DFT results

With r2SCAN meta-GGA, we obtain for AlGaIn2N8Sc4 [Fmm2, orthorhombic] a D_calc of 5.731 g/cc, a mean nearest-neighbour (NN) spacing of 2.184 Å, a cell parameter a of 6.326 Å, a lattice parameter b of 9.041 Å, a lattice parameter c of 12.53 Å and an avg. distance from Al to its 6 NNs of 2.151 Å.
With DFT (PBEsol), we obtain for AlInN4Y2 [Pmm2, orthorhombic] a mean electronic dielectric constant ε∞ of 8.443.
With DFT (PBE), we obtain for a (11-20) slab of ordered Ge0.5Sn0.5C [R3m, rhombohedral] (thickness t = 6.8 Å) a mean nearest-neighbour (NN) spacing of 1.771 Å, a film thickness (nucleus to nucleus) of 5.835 Å and a minimum atomic pair distance r_min of 1.313 Å.
With DFT (PBE), we obtain for a (001) slab of HfN3Zr2 [I4/mmm, tetragonal] (thickness t = 20.6 Å) a mean nearest-neighbour (NN) spacing of 2.252 Å, a film thickness (nucleus to nucleus) of 18.38 Å and a minimum atomic pair distance r_min of 2.177 Å.
Calculations on a Ru-on-Nb substitution (Ru_Nb) in NbS4V [P-6m2, hexagonal] (1-in-4 replacement) with MACE-MPA-0 (machine-learned potential) (remark: doubtful: it includes the strain energy of another functional's geometry) yield an energy of substitution of 1.48 eV.
With HSE06@PBE, we obtain for the (100) surface of GaB2N3 [Imm2] (8.2 Å film) a calculated energy gap of 3.48 eV.
Calculations on a two-dimensional (2D) nanosheet of Se2Ta [P6_3/mmc, hexagonal] (1 monolayer) with PET-OMAD-S (machine-learned potential) (remark: doubtful: it includes the strain energy of another functional's geometry) yield a ΔHf of -0.82 eV per atom.
With DFT (PBE), we obtain for CdHg5Se6 [Pm, monoclinic] a D_calc of 7.206 g/cc, a mean nearest-neighbour (NN) spacing of 2.702 Å, a cell parameter a of 7.650 Å, a lattice parameter b of 4.424 Å, a lattice parameter c of 10.82 Å and an angle β between the conventional lattice vectors a and c of 90.06 deg.
With PBE+D3, we obtain for wurtzite ClCu a calculated energy gap of 0.55 eV. When ClCu (γ) is measured, the band gap is 3.39 eV (0 K, direct).
Calculations on a (0001) slab of A-type O3Y2 [P-3m1, trigonal] (thickness t = 17.7 Å) with DFT (PBE) yield a calculated energy gap of 4.18 eV. In experiments on bulk O3Y2 (bixbyite, Ia-3), the band gap is 5.5 eV.
With DFT-LDA, we obtain for neutral antisite Bi on the Sb sublattice (Bi_Sb) in a sheet of Bi4Sb2Te9 (30-atom supercell) an electron affinity χ of 4.70 eV.
With DFT (PBE), we obtain for a (110) slab of zinc-blende SeZn (thickness t = 16.2 Å) an electron affinity χ of 4.15 eV. In the lab, it shows an electron affinity of 4.12 eV ((110) face, photoemission ionisation energy minus band gap).
With EAM (force field), we obtain for Co4Fe6NiPt [C2/m, monoclinic] (remark: doubtful: it relaxed to a cell whose proportions differ from the given one's by over 8%) a bulk elastic modulus of 199 GPa.
With HSE06 hybrid DFT, we obtain for O4SnV [Cmmm, orthorhombic] a maximum local spin moment of 1.012 μ_B.
With EAM (force field), we obtain for CoFeNi2 [Pmmm, orthorhombic] a GH of 64.41 GPa and a polycrystalline Young's modulus (Hill) of 170.7 GPa.
Calculations on NbP3Ta2 [Amm2, orthorhombic] with DFT (PBEsol) yield a ΔHf of -1.05 eV per atom.